Simulation summary

compound	space group	case	method	remark	result	measured
vacancy-ordered double perovskite cesium hexachlorotellurate	-	-	HSE	-	enthalpy of formation -1.36 eV atom⁻¹	-
MoRu10Co	R-3	Ir substituting for Co, 1 in 4	AM05	doubtful: it includes the strain energy of another functional's geometry	energy of substitution -0.48 eV	-
SnAg₄Se₅	-	(001)-oriented film, about 8 Å thick, with Pb for the outermost Sn	HSE	-	work function Φ 4.88 eV	-
full-Heusler GaMnCo₂	-	-	HSEsol	-	calculated band gap Eg 0.00 eV	band gap 0 eV (L2_1 full Heusler, metallic, no gap)
AlGaFe₆	P4/mmm, No. 123	Ni-on-Fe substitution (next to 4 Al and 8 Fe), 16.7% Ni	HSE	-	near-Fermi-level density of states (DOS, window half-width ≈ 0.4 eV) 0.369 states/eV per atom; degree of spin polarisation around EF -30.65 %; total magnetization of the cell 14.6 μ_B; maximum site-projected spin moment 3.092 μ_B	-
Pt₈Y₂P	Cm, No. 8	neutral O interstitial, 33-atom cell, from the pure elements	SevenNet-0 (machine-learned potential)	-	energy of formation -1.41 eV	-
Fe₂EuP₂	I4/mmm, No. 139	-	PBEsol+U+SOC	-	calculated band gap Eg 0.00 eV	band gap 0 eV (metallic, no gap)
Al₁₆Co₇Ti₆	Fm3̄m, No. 225	neutral Co antisite on the Ti site, 29-atom cell	LDA	-	near-Fermi-level density of states (DOS, window half-width ≈ 0.4 eV) 0.565 states/eV per atom	-